r2SCAN predicts that magnesiochromite (Cr2MgO4) has a percentage of the positive CTE contribution offset by negative-Grüneisen modes at room temperature (r2SCAN) of 4 % and an orientationally averaged coefficient of linear thermal expansion α_L at room temperature from fully quasiharmonic r²SCAN calculations of 4.7 ppm/°C. Experiment gives it a linear thermal expansion coefficient of 7.2 10⁻⁶/K (spinel, mean value).

r2SCAN+DMFT at 600 K with a fixed double counting gives NiCoAs4 (#14) (double counting: fixed, bands: r2scan, kelvin: 600) a sensitivity of the electrical resistivity to a factor-of-ten decrease in the assumed scattering rate of 88 %.

r2SCAN gives the InMg2 (30-32) surface (#189) a work function φ of 3.8 eV.

Boltzmann equation in r2SCAN+rVV10 predicts that MgAl2Te4 (Pmm2) (temperature: 300) has a BTE-calculated mean phonon thermal conductivity κ_ph at room temperature using the r²SCAN functional of 6.29 W/mK, a vdW-corrected r2SCAN phonon thermal conductivity κ_ph in the direction of poorest heat conduction at room temperature of 2.68 W/mK, a κ_lat anisotropy (most conductive over least conductive direction) at room temperature in r2SCAN with a dispersion correction of 3.5, a mode-averaged phonon linewidth normalized by frequency at room temperature in r2SCAN with van der Waals corrections of 0.9 % and a proportion of κ_L due to wave-like phonon tunnelling at room temperature (Boltzmann equation, r2SCAN) of 1.00 %.

r2SCAN gives Sc11Rh4Al9 (Cmmm) a minimum over directions of the r2SCAN phonon-limited resistivity ρ at room temperature of 23.95 μΩ-cm.

r2SCAN+rVV10 predicts that Ag2GaVO10As2 (#33) (temperature: 300) has a four-phonon contribution to the total scattering rate of heat-carrying phonons at room temperature (BTE, r2SCAN) of 12.3 % and a phonon mean free path at which the normalized cumulative κ_L reaches 0.5 (BTE with r2SCAN, T = 300 K) of 0.9 nm.

r2SCAN gives the TaYB4 (211) surface (#55) a work function φ of 3.9 eV.

Boltzmann equation in r2SCAN gives ScAsO4 (#65) (temperature: 300) a mean phonon thermal conductivity at room temperature calculated with the r2SCAN functional of 21.9 W/mK, a minimum over directions of the lattice thermal conductivity κ_l at room temperature from r2SCAN Boltzmann transport of 12.42 W/mK, a highest-to-lowest directional ratio of lattice thermal conductivity κ_l at room temperature obtained by solving the BTE with r2SCAN force constants of 2.54, a r2SCAN BTE mode-averaged phonon linewidth normalized by frequency at room temperature of 1.83 % and a proportion of κ_L due to wave-like phonon tunnelling at room temperature (Boltzmann equation, r2SCAN) of 2.01 %.

r2SCAN predicts that the MoB2O6 (20-1) surface (#5) (remark: may be polar) has an E_surf of 0.8 J/m².

r2SCAN predicts that the (110) surface of AuBSe2 (Pna21) (remark: perhaps lowered by a distortion) has an E_surf of 0.1 J/m².

r2SCAN gives MgNi3O7 (P-1) a r2SCAN-BTE κ_l ∥ a at room temperature of 34.88 W/mK, a lattice thermal conductivity along the b axis at room temperature (BTE, r2SCAN) of 37.45 W/mK, a lattice thermal conductivity along the c axis at room temperature (BTE, r2SCAN) of 12.54 W/mK, a phonon mean free path at which the normalized cumulative κ_L reaches 0.5 (BTE with r2SCAN, T = 300 K) of 57.0 nm, an average LTC at room temperature excluding isotope scattering, from r2SCAN Boltzmann transport calculations of 25.50 W/mK and a four-phonon contribution to the total scattering rate of heat-carrying phonons at room temperature (BTE, r2SCAN) of 5.6 %.

r2SCAN gives Zn2Au (#189) a transport spin polarisation P_t (negative for minority spin) of 0.00 %, a minimum plasma frequency over all directions of 6.04 eV, a maximum directional plasma frequency ω_p,max of 7.36 eV, a bulk resistivity times mean free path, ρ_0λ of 12.5 10⁻¹⁶ Ω m², a ρ_0λ along the optimal transport axis of 11.9 10⁻¹⁶ Ω m² and a ρλ along the worst axis of 13.8 10⁻¹⁶ Ω m².

HSE06 gives PaBi3Ca2Sr2O12 (#1) a cell volume per atom of 15 Å3/atom.

HSE06 predicts that PbCaSe2 (#123) has a calculated energy band gap of 1.0 eV.

r2SCANh gives Ni3TeO6 (#146) (remark: the magnetic order is undecided) a site magnetic moment (max.) of 1.69 μB, a saturation magnetization of 0.00 T and an energy gain of the FM state over the most stable alternative spin configuration of -10 meV per magnetic atom. Measurements on Ni3TeO6 (R3) find an ordered moment of 1.93 μB (for Ni, 1.5 K, neutron powder diffraction).

r2SCAN predicts that Rb3HgO5P (#8) has a density of 3.89 g/cm3, an energy relative to the most stable decomposition products of 117 meV atom⁻¹ and a cohesive energy of 3.88 eV per atom.